{"formula": "HfMoSi", "sg": "Pnma", "xc": "AM05", "electronic density of states near the Fermi level (within about 0.4 eV) [states/eV per atom]": 0.431}
{"formula": "HfZr3Ti2N6", "sg": "Amm2", "case": "+1.5% biaxial strain in the (001) plane", "xc": "PBE", "electronic density of states near the Fermi level (within about 0.4 eV) [states/eV per atom]": 0.390, "strain energy [meV/atom]": 8.647, "average in-plane stress (tensile positive) [GPa]": 8.225}
{"formula": "Al3B5N8", "sg": "P3m1", "case": "at 1 GPa", "xc": "r2SCAN+D4", "electronic density of states near the Fermi level (within about 0.4 eV) [states/eV per atom]": 0.164}
{"formula": "Ta3MoO8", "sg": "Immm", "case": "at 20 GPa", "xc": "r²SCAN", "electronic density of states near the Fermi level (within about 0.4 eV) [states/eV per atom]": 0.210, "near-E_F spin polarization [%]": -29.04, "maximum site-projected spin moment [μB]": 1.871}
{"formula": "Sn4S3SeTe4", "sg": "P3m1", "case": "+3.6% shear strain between [11-20] and [1-100]", "xc": "PBE+D3(BJ)", "remark": "doubtful: the average over energy may be far from the value at the Fermi level itself, and can even change the other way", "electronic density of states near the Fermi level (within about 0.4 eV) [states/eV per atom]": 0.397}
{"formula": "Mo4Cr4CN7", "sg": "P3m1", "case": "+1% biaxial strain in the (0001) plane", "xc": "PBE", "remark": "doubtful", "electronic density of states near the Fermi level (within about 0.4 eV) [states/eV per atom]": 0.599, "strain energy [meV/atom]": 3.755, "average in-plane stress (tensile positive) [GPa]": 6.434}
{"formula": "AuNi2", "sg": "I4/mmm", "case": "no spin", "xc": "PBEsol", "remark": "doubtful", "electronic density of states near the Fermi level (within about 0.4 eV) [states/eV per atom]": 1.462}
{"formula": "ordered Hf0.5Ti0.5Ge", "sg": "Pmma", "xc": "PBE", "electronic density of states near the Fermi level (within about 0.4 eV) [states/eV per atom]": 0.561}
{"formula": "AlB5Sb6", "sg": "P-6m2", "xc": "r2SCAN+rVV10", "remark": "doubtful", "electronic density of states near the Fermi level (within about 0.4 eV) [states/eV per atom]": 0.238}
{"formula": "Hf2ZrNbO8", "sg": "P2", "xc": "PBEsol", "remark": "doubtful", "electronic density of states near the Fermi level (within about 0.4 eV) [states/eV per atom]": 0.334}
{"formula": "Fe", "sg": "I4/mmm", "case": "-1.2% biaxial strain in the (110) plane", "xc": "PBEsol", "electronic density of states near the Fermi level (within about 0.4 eV) [states/eV per atom]": 1.354, "maximum site-projected spin moment [μB]": 1.171, "strain energy [meV/atom]": 3.431, "average in-plane stress (tensile positive) [GPa]": -3.829, "expt.": "unstrained Fe (γ, Fm-3m): ordered moment = 0.7 μB (for Fe, neutron diffraction)"}
{"formula": "β-Sn", "sg": "I41/amd", "xc": "LDA", "electronic density of states near the Fermi level (within about 0.4 eV) [states/eV per atom]": 0.457}
{"formula": "HfNbCN", "sg": "P2/m", "xc": "RPBE", "electronic density of states near the Fermi level (within about 0.4 eV) [states/eV per atom]": 0.324}
{"formula": "Ti2NbCo9", "sg": "Cmmm", "case": "+3.6% uniaxial strain along [100]", "xc": "r²SCAN", "electronic density of states near the Fermi level (within about 0.4 eV) [states/eV per atom]": 1.114, "strain energy [meV/atom]": 14.05, "applied uniaxial stress (σ > 0 for tension) [GPa]": 11.02}
{"formula": "CuAlCr4S8", "sg": "F-43m", "case": "at 8 GPa", "xc": "PBEsol", "electronic density of states near the Fermi level (within about 0.4 eV) [states/eV per atom]": 0.208, "near-E_F spin polarization [%]": 23.17, "maximum site-projected spin moment [μB]": 2.606, "expt.": "CuAlCr4S8 (F-43m) at ambient pressure: ordered moment = 2.2 μB (for Cr, 2 K, powder neutron diffraction)"}
{"formula": "MnFe2CoNi8", "sg": "P4/mmm", "case": "-4.5% uniaxial strain along [001]", "xc": "LDA", "electronic density of states near the Fermi level (within about 0.4 eV) [states/eV per atom]": 1.091, "near-E_F spin polarization [%]": -29.40, "maximum site-projected spin moment [μB]": 2.858}
{"formula": "AgInCr4Se8", "sg": "F-43m", "xc": "PBEsol", "electronic density of states near the Fermi level (within about 0.4 eV) [states/eV per atom]": 0.121, "near-E_F spin polarization [%]": 52.14, "maximum site-projected spin moment [μB]": 2.768}
{"formula": "ZrTi3Nb2N6", "sg": "P4/mmm", "case": "+4.5% uniaxial strain along [100], other dimensions held", "xc": "PBEsol", "electronic density of states near the Fermi level (within about 0.4 eV) [states/eV per atom]": 0.467, "strain energy [meV/atom]": 30.73, "applied uniaxial stress (σ > 0 for tension) [GPa]": 20.76}
{"formula": "Ga2NP", "sg": "P3m1", "xc": "rev-vdW-DF2", "electronic density of states near the Fermi level (within about 0.4 eV) [states/eV per atom]": 0.220}
{"formula": "TaMo5N6", "sg": "C2/m", "case": "+1.2% uniaxial strain along [010]", "xc": "PBEsol", "electronic density of states near the Fermi level (within about 0.4 eV) [states/eV per atom]": 0.435, "strain energy [meV/atom]": 1.959, "applied uniaxial stress (σ > 0 for tension) [GPa]": 5.305}
{"formula": "HfZr2N3", "sg": "C2/m", "case": "+6.75% shear strain between [100] and [010]", "xc": "optB88-vdW", "electronic density of states near the Fermi level (within about 0.4 eV) [states/eV per atom]": 0.306}
{"formula": "Cu7AuIn4", "sg": "P2/m", "case": "on the lattice of Ni7AuIn4", "xc": "LDA", "electronic density of states near the Fermi level (within about 0.4 eV) [states/eV per atom]": 0.219}
{"formula": "MnFe2Ni9", "sg": "P-3m1", "case": "+4.5% biaxial strain in the (0001) plane", "xc": "PBE", "electronic density of states near the Fermi level (within about 0.4 eV) [states/eV per atom]": 0.878, "near-E_F spin polarization [%]": -48.15, "maximum site-projected spin moment [μB]": 3.462, "strain energy [meV/atom]": 47.80, "average in-plane stress (tensile positive) [GPa]": 13.69}
{"formula": "VO2", "sg": "I4/m", "xc": "PBE", "remark": "doubtful: the average over energy may be far from the value at the Fermi level itself, and can even change the other way", "electronic density of states near the Fermi level (within about 0.4 eV) [states/eV per atom]": 0.484, "near-E_F spin polarization [%]": 92.79}